Computed values

TiZrSe4 in P2/m, Ta on the Ti site, sublattice concentration 1/4; r²SCAN+D3(BJ); lattice constant a: 6.119 Å; lattice constant b: 3.654 Å; lattice constant c: 6.349 Å; mean distance from the doped site to its 6 nearest neighbours: 2.588 Å; change in volume per atom: -0.061 %
Zn2RuTi3, (101) surface slab, thickness ≈ 9 Å, indexed as {310} in the underlying cubic cell; DFT (PBEsol); lattice constant a: 3.079 Å; lattice constant b: 9.762 Å; mean distance to the nearest neighbour: 2.586 Å; height between the outermost atoms: 7.856 Å
CrCuSrAs2 in I-4m2; r2SCAN meta-GGA; lattice constant a: 4.059 Å; lattice constant c: 12.46 Å; density: 5.710 g/cm³; mean distance to the nearest neighbour: 2.641 Å; shortest distance between two atoms: 2.466 Å
Zn3HgS3Te in P3m1, P on the Te site, sublattice concentration 1/4; r2SCAN meta-GGA; lattice constant a: 3.969 Å; lattice constant c: 13.29 Å; mean distance from the doped site to its 4 nearest neighbours: 2.304 Å; change in volume per atom: -2.873 %
WCrN2 in Cm, Fe on the Cr site, sublattice concentration 1/8; DFT (PBEsol); lattice constant a: 4.923 Å; lattice constant b: 2.869 Å; lattice constant c: 5.511 Å; mean distance from the doped site to its 6 nearest neighbours: 2.134 Å; change in volume per atom: 0.124 %
NbSe2 in Cm, As on the Se site (site 2 of 2), sublattice concentration 1/24; r²SCAN+D3(BJ); lattice constant a: 5.984 Å; lattice constant b: 3.458 Å; lattice constant c: 6.679 Å; mean distance from the doped site to its 3 nearest neighbours: 2.570 Å; change in volume per atom: -0.202 %
Cu3SbSe4 in I-42m, Bi substituting for Cu (site 2 of 2), 1 in 24; r2SCAN meta-GGA; lattice constant a: 5.716 Å; lattice constant c: 11.37 Å; mean distance from the doped site to its 4 nearest neighbours: 2.831 Å; change in volume per atom: 2.545 %
hexagonal BiK3 in P63/mmc, Se on the Bi site, sublattice concentration 1/6; r2SCAN meta-GGA; lattice constant a: 6.146 Å; lattice constant c: 10.95 Å; mean distance from the doped site to its 11 nearest neighbours: 3.836 Å; change in volume per atom: -1.037 %
HgTi2Cl4 in C2/m, Br on the Cl site (site 2 of 2), doped with 25% bromine; r²SCAN+D3(BJ); lattice constant a: 18.42 Å; lattice constant b: 3.269 Å; lattice constant c: 5.937 Å; mean distance from the doped site to its 3 nearest neighbours: 2.659 Å; change in volume per atom: 4.839 %
MnB2GeO6 in R-3, Sn on the B site, sublattice concentration 1/8; r2SCAN meta-GGA; lattice constant a: 4.742 Å; lattice constant c: 15.01 Å; mean distance from the doped site to its 3 nearest neighbours: 1.963 Å; change in volume per atom: 6.370 %
FeV3Nb2 in P63/mmc; r2SCAN meta-GGA; lattice constant a: 5.005 Å; lattice constant c: 8.006 Å; density: 7.544 g/cm³; mean distance to the nearest neighbour: 2.597 Å; shortest distance between two atoms: 2.471 Å
YIrBi in P31m; r2SCAN meta-GGA; lattice constant a: 7.610 Å; lattice constant c: 4.018 Å
Ge9C in R3m; r2SCAN meta-GGA; lattice constant a: 3.884 Å; lattice constant c: 47.56 Å; density: 5.338 g/cm³; mean distance to the nearest neighbour: 2.314 Å; shortest distance between two atoms: 1.987 Å
La3Sb in Pm-3m, Si on the Sb site, sublattice concentration 1/8; r2SCAN meta-GGA; lattice constant a: 4.987 Å; mean distance from the doped site to its 12 nearest neighbours: 3.429 Å; change in volume per atom: -0.894 %
RhInBi in F-43m, Ir substituting for Rh, 1 in 8; r2SCAN meta-GGA; lattice constant a: 6.495 Å; mean distance from the doped site to its 8 nearest neighbours: 2.819 Å; change in volume per atom: 0.172 %
NbSe2Cl2 in P-1; HSE06+D3; lattice constant a: 6.326 Å; lattice constant b: 6.503 Å; lattice constant c: 7.415 Å; density: 4.460 g/cm³; mean distance to the nearest neighbour: 2.457 Å; mean spacing of the layers: 6.664 Å [experimental value: a = 6.35, b = 6.538, c = 7.261 Å (diffraction structure determination, on the paper's own axes)]
GaIn3PAs3 in P3m1, Te on the As site (next to 3 Ga and 1 In), sublattice concentration 1/12; r2SCAN meta-GGA; lattice constant a: 4.246 Å; lattice constant c: 13.83 Å; mean distance from the doped site to its 4 nearest neighbours: 2.815 Å; change in volume per atom: 2.370 %
ZrHfS2Se2 in P2/m, P on the Se site (next to 3 Zr), sublattice concentration 1/8; r²SCAN+D3(BJ); lattice constant a: 6.408 Å; lattice constant b: 3.701 Å; lattice constant c: 11.95 Å; mean distance from the doped site to its 3 nearest neighbours: 2.561 Å; change in volume per atom: -1.893 %
V5MoSi2 in P-4m2; r2SCAN meta-GGA; lattice constant a: 4.702 Å; lattice constant c: 4.731 Å
Rb4OBr2 in I4/mmm; HSE06 hybrid DFT; lattice constant a: 5.482 Å; lattice constant c: 17.38 Å; density: 3.292 g/cm³; mean distance to the nearest neighbour: 2.941 Å; shortest distance between two atoms: 2.679 Å [experimental value: a = 5.444, c = 17.25 Å (diffraction)]
TiCrSiN in R3m; r2SCAN meta-GGA; lattice constant a: 2.929 Å; lattice constant c: 19.01 Å; density: 5.007 g/cm³; mean distance to the nearest neighbour: 2.173 Å; shortest distance between two atoms: 1.987 Å
SrFe2In3 in Cmcm, Cu substituting for Fe, 1 in 8; r2SCAN meta-GGA (remark: not the ground state); lattice constant a: 11.09 Å; lattice constant b: 9.031 Å; lattice constant c: 5.471 Å; mean distance from the doped site to its 8 nearest neighbours: 2.780 Å; change in volume per atom: 0.126 %
Mo2C in P-31m, Mn substituting for Mo, 1 in 18; DFT (PBEsol); lattice constant a: 5.162 Å; lattice constant c: 4.718 Å; mean distance from the doped site to its 3 nearest neighbours: 2.003 Å; change in volume per atom: -0.990 %
Ti2SiMoC4 in P3m1; r2SCAN meta-GGA; lattice constant a: 3.230 Å; lattice constant c: 21.82 Å
Pt2WMg in P4/mmm, Ag on the Mg site, sublattice concentration 1/8; r2SCAN meta-GGA; lattice constant a: 2.803 Å; lattice constant c: 7.891 Å; mean distance from the doped site to its 12 nearest neighbours: 2.824 Å; change in volume per atom: 0.275 %
CaY2Au2CuIn3 in Cm, Li substituting for Au, 1 in 6; r2SCAN meta-GGA; lattice constant a: 7.774 Å; lattice constant b: 13.38 Å; lattice constant c: 3.870 Å; mean distance from the doped site to its 9 nearest neighbours: 3.043 Å; change in volume per atom: 0.444 %
HfZr2Ti4N7 in R3m, Pb substituting for Ti (site 1 of 4), 8.33% Pb; r2SCAN meta-GGA; lattice constant a: 3.171 Å; lattice constant c: 53.62 Å; mean distance from the doped site to its 6 nearest neighbours: 2.487 Å; change in volume per atom: 4.620 %
Zn5MgSe4Te2 in P31m; HSE06 hybrid DFT; lattice constant a: 7.210 Å; lattice constant c: 6.831 Å; density: 4.981 g/cm³; mean distance to the nearest neighbour: 2.510 Å; shortest distance between two atoms: 2.460 Å
Y8GeAs4S3 in R-3m; r2SCAN meta-GGA; lattice constant a: 8.111 Å; lattice constant c: 19.84 Å
orthorhombic LaTiO3 in Pnma, Se substituting for O (4-fold site), 1 in 24; r2SCAN meta-GGA; lattice constant a: 5.582 Å; lattice constant b: 8.201 Å; lattice constant c: 5.579 Å; mean distance from the doped site to its 2 nearest neighbours: 2.378 Å; change in volume per atom: 3.961 %
TaMoRu3Pt3 in P-6m2, Ni substituting for Ru, 1 in 9; r2SCAN meta-GGA; lattice constant a: 5.540 Å; lattice constant c: 4.405 Å; mean distance from the doped site to its 12 nearest neighbours: 2.735 Å; change in volume per atom: -0.635 %
L12 Fe3Ga in Pm-3m; r2SCAN meta-GGA; lattice constant a: 3.641 Å [experimental value: a = 3.701 Å (diffraction)]